Calculated properties

Cd3 Ga2 Pt3 (No. 25) was studied in PET-OMAD-S (machine-learned potential) (remark: without LO-TO splitting), where its highest-frequency Γ mode without LO–TO splitting equals 207 cm-1.
Within PBEsol, La1 Ru3 Si2 (No. 191) is found to have an a of 5.626 Å, a cell length c of 3.575 Å, a ρ_calc of 8.443 g/cm3 and an average distance from each atom to its closest neighbor of 2.554 Å. In the lab, it shows a = 5.676, c = 3.558 Å (powder XRD at room temperature).
Y4Sb2S3 (P-43m) was studied in PET-OMat-S+D3(BJ) (machine-learned potential), where its volume per atom equals 33 Å^3/atom.
Ta2NbC3 (I4/mmm) was studied in PBE, where its mean density of states in a window of roughly ±0.2 eV centred on E_F equals 0.286 states/eV per atom, its modulus of rigidity (Hill average) equals 205.7 GPa, its Young's modulus (Voigt–Reuss–Hill average) equals 507.1 GPa, its single-crystal elastic constant C11 equals 589.0 GPa, its single-crystal elastic constant C12 equals 253.1 GPa and its single-crystal elastic constant C13 equals 118.6 GPa.